First-principles data

| compound | space group | functional | remark | energy of formation [eV per atom] | measured |
|---|---|---|---|---|---|
| YPt2Ge | #194 | r²SCAN | - | -1.04 | - |
| Hf3InP | #63 | r²SCAN | - | -0.68 | - |
| LaYBiTe | R3m | OFR2 | doubtful: it includes the strain energy of another functional's geometry | -1.38 | - |
| ordered YSc2Al1.5In0.5N5 | #12 | LDA | doubtful: it includes the strain energy of another functional's geometry | -1.92 | - |
| Ta4MoWO12 | C2/m | r²SCAN | - | -2.49 | - |
| ordered Hf0.75Zr0.25IrNi | #8 | r²SCAN-L | doubtful: it includes the strain energy of another functional's geometry | -0.69 | - |
| Zr4Pt2Pd2Al3Ga | Imm2 | PET-OMAD-S (machine-learned potential) | - | -0.86 | - |
| ordered Rb2.5K1.5ThSe4 | #1 | HSE06 | - | -1.51 | - |
| Co5Si3 | Cmmm | r²SCAN | doubtful | -0.35 | - |
| RbKMgH4 | I4mm | PBEsol | - | -0.28 | - |
| Ta3CuAu2Zn6 | #65 | HSE06 | - | -0.11 | - |
| ThNCl | #129 | HSE06 | - | -2.28 | - |
| Ba3Pt4Sn4 | #217 | HSE06 | - | -0.85 | - |
| eta-AuSn4 | #68 | PBEsol | - | -0.13 | AuSn4 (Aea2): formation enthalpy = -39.5 kJ/mol (solution calorimetry) |
| Pt2Cu | Pnma | PET-OMAD-S (machine-learned potential) | - | -0.11 | - |
| La2Co3Ir | #166 | MACE-MPA-0 (machine-learned potential) | - | -0.24 | - |
| HfTiGe | P-62m | r²SCAN | - | -0.76 | - |
| Na2Li2IrO4 | #12 | LDA | doubtful: it includes the strain energy of another functional's geometry | -1.73 | - |
| Ta5Te4 | #87 | PBEsol | - | -0.19 | - |
| La4BBrCl4 | C2/m | r²SCAN+SOC | doubtful: it includes the strain energy of another functional's geometry | -1.94 | - |
| Sr4In2Au6SnGe7 | I-42m | r²SCAN | - | -0.50 | - |
| Ga2Al10As3P5Sb4 | #8 | optPBE-vdW | - | -0.40 | - |
| Ag2Cu7 | #162 | r²SCAN | - | 0.10 | - |
| CaMnCl6 | #5 | r²SCAN | doubtful: it includes the strain energy of another functional's geometry | -1.72 | - |